Within AM05, monoclinic GaAlS3 (001) [C2/m] (13.5 Å thick film) is found to have a computed direct band gap of 1.612 eV.
Within HSEsol, rhombohedral Al5P4As (11-20) [R3m] (7.9 Å thick film) is found to have a computed direct band gap of 2.216 eV.
Within DFT (PBEsol), the (010) surface of M'-YTaO4 [P2/c] (5.4 Å film) is found to have a computed direct band gap of 4.687 eV. In the lab, bulk YTaO4 (C2/c) shows an optical gap of 5.0 eV (single crystal, absorption edge from Tauc plots of polarized transmittance).
Within HSE06@PBE, orthorhombic In2GaP2As (100) [Imm2] (8.3 Å thick film) is found to have a computed direct band gap of 1.853 eV.
Within DFT (PBEsol), tetragonal SrCaTi2O6 (100) [I-42m] (10.8 Å thick film) is found to have a computed direct band gap of 2.644 eV.
Within PBE0@PBE, rhombohedral NaSbTe2 (11-20) [R-3m] (8.7 Å thick film) is found to have a computed direct band gap of 2.216 eV. Experimentally, bulk NaSbTe2 (alloy, Fm-3m) has a band gap of 0.47 eV.
Within DFT (LDA), the (110) surface of 3C-SiC [F-43m] (10.8 Å film, hydrogen-capped) is found to have a computed direct band gap of 1.839 eV. Measurements on bulk SiC (cubic, F-43m) find a smallest direct gap of 6.0 eV (300 K).
Within HSE06@PBE, orthorhombic Ba3P4 (010) [Fdd2] (13.8 Å thick film) is found to have a computed direct band gap of 1.042 eV.
Pb2SSe [R-3m] was studied in rev-vdW-DF2, where its computed direct band gap equals 0.234 eV. Measurements on PbS0.5Se0.5 (alloy, Fm-3m) find a band gap of 0.33 eV (300 K).
Within r2SCAN+rVV10, β-Sn3N4 (0001) (8.6 Å thick film) is found to have a computed direct band gap of 0.280 eV. In experiments on bulk Sn3N4 (γ, spinel, Fd-3m), the band gap is 1.55 eV.
Within HSE06@PBE, orthorhombic HfSiO4 [Cmmm] is found to have a computed direct band gap of 3.716 eV.
Within GLLB-SC, Sn2BiSb3Te8 [Pm] is found to have a computed direct band gap of 0.419 eV.
Within r2SCAN+rVV10, a two-dimensional crystal of monoclinic HfTiSe4 [C2/m] (2L) is found to have a computed direct band gap of 0.155 eV.
rhombohedral MgZnSe2 [R3m] was studied in HSE06+D3(BJ)-ATM, where its computed direct band gap equals 2.765 eV.
rock-salt SrTe (110) (4.7 Å thick film) was studied in DFT (PBEsol), where its computed direct band gap equals 2.307 eV. Experiment gives bulk SrTe (Fm-3m) a smallest direct gap of 3.6 eV (optical spectroscopy).
Within HSE06@PBE, orthorhombic InGaAlAs3 [Imm2] is found to have a computed direct band gap of 1.247 eV.